First-principles data

[GFN1-xTB (tight binding)] beta-silicon nitride, -1% (0001) biaxial strain: volume = 11 Å³/atom; vs lab value: unstrained Si3N4 (P63/m): volume 10.39 Å³/atom (200 K, diffraction)
[PW91] orthorhombic TiSi2O6 (space group #21), +2% (001) biaxial strain: volume = 16 Å³/atom
[LDA] B2 CuZr, -1% [110] uniaxial strain: volume = 16 Å³/atom
[PBEsol] cubic Fe4Co3Mn (space group #229): volume = 11 Å³/atom
[PET-OMat-S (machine-learned potential)] tetragonal FeAu7 (space group #139), -2% [110] uniaxial strain: volume = 17 Å³/atom
[LDA] fcc nickel: volume = 10 Å³/atom; vs lab value: volume 10.94 Å³/atom (293 K, diffraction)
[GFN1-xTB (tight binding)] triclinic ordered Si2.75Ge0.25N4 (space group #1), -2% [001] uniaxial strain: volume = 11 Å³/atom
[LDA] cubic copper (Cu) (space group #225): volume = 11 Å³/atom; vs lab value: volume 11.49 Å³/atom (180 K, diffraction)
[CHGNet 0.3.0+D3(BJ) (machine-learned potential)] LiInPCl (space group R3m), at 2 GPa: volume = 20 Å³/atom
[PET-OMAD-S (machine-learned potential)] Ba2YInTe5 (space group Cmc21): volume = 35 Å³/atom; vs lab value: volume 35.49 Å³/atom (153 K, diffraction)
[PET-OMat-S (machine-learned potential)] orthorhombic NbMoO5 (space group #38), -2.4% (001) biaxial strain: volume = 14 Å³/atom
[r2SCAN+D3(BJ)-ATM] monoclinic HfPtS2Se2 (space group #10): volume = 23 Å³/atom
[PET-OMat-S (machine-learned potential)] AuCuSn2 (space group P-6m2): volume = 22 Å³/atom
[PBEsol+D3] orthorhombic ordered Mg0.25Cd0.25Zn0.5O (space group #38), -2.4% (001) biaxial strain: volume = 13 Å³/atom
[LDA] Al5InSb6 (space group P31m), +2% biaxial strain in the (0001) plane: volume = 30 Å³/atom
[PET-OMat-S (machine-learned potential)] Ti6AlSiC4 (space group P-6m2), +2% uniaxial strain along [1-100]: volume = 13 Å³/atom